DFT results

1. YAgO2 (No. 187), started as P-6m2: MACE-MPA-0 (machine-learned potential) formation enthalpy -2.08 eV/atom
2. ordered Mg1.5Cd1.5MnO4 (No. 25): PBE (remark: not the ground state) net magnetic moment μ 0.62 Bohr magnetons per atom
3. ScZnInC2 (P-4m2): PBEsol (remark: doubtful) harmonic mean of the directional hole effective masses 0.347 m_e
4. Co3Si (No. 194), spins alternating (0001) planes: r2SCAN net magnetic moment μ 0.00 Bohr magnetons per atom
5. ordered Ba0.5Sr0.5ZrO3 (No. 38): PBEsol atomic volume 14.4 A^3/atom
6. Mo2CuNiAl8 (No. 123), -2.4% biaxial strain in the (100) plane: r2SCAN atomic volume 16.9 A^3/atom
7. Hf2Hg (No. 139): PBEsol atomic volume 20.9 A^3/atom
8. ordered InP0.5As0.5 (No. 160): PBE atomic volume 28.0 A^3/atom
9. tetragonal strontium nickel tungstate: SCAN maximum local spin moment 1.685 Bohr magnetons; vs measured: ordered moment 1.9 μB (tetragonal B-site ordered double perovskite, for Ni, 1.5 K, neutron powder diffraction)
10. lanthanum lutetium oxide (LaLuO3) (No. 156), +1.6% biaxial strain in the (0001) plane, other dimensions held: PBEsol mean in-plane normal stress in the tension-positive convention 5.654 GPa
11. TaWMo2 (No. 35): PBEsol atomic volume 15.9 A^3/atom
12. GeBi2Te4 (No. 119): PBE (remark: doubtful: it includes the strain energy of another functional's geometry) formation enthalpy -0.05 eV/atom; vs measured: GeBi2Te4 (R-3m): formation enthalpy -149.8 kJ/mol (powder, 298 K, EMF of concentration cells)
13. Ga5SbAs6 (No. 25): PET-OMAD-S (machine-learned potential) formation enthalpy -0.15 eV/atom
14. InBi (F-43m), -1.6% biaxial strain in the (110) plane: LDA (remark: doubtful) electronic DOS in a window of about ±0.2 eV centered on the Fermi energy 0.136 states/eV per atom
15. Mn2SiO4 (Fd-3m): PBEsol (remark: not the ground state) ρ_calc 4.628 g/cc, average distance from each atom to its closest neighbor 1.811 Å, a 8.338 Å, avg. NN distance at the Mn site (6 neighbors) 2.166 Å; vs measured: Mn2SiO4 (Pnma): density 4.05 g/cm³
16. AlBAs2 (Cm), +1.5% biaxial strain in the (001) plane: PBE electronic DOS in a window of about ±0.4 eV centered on the Fermi energy 0.163 states/eV per atom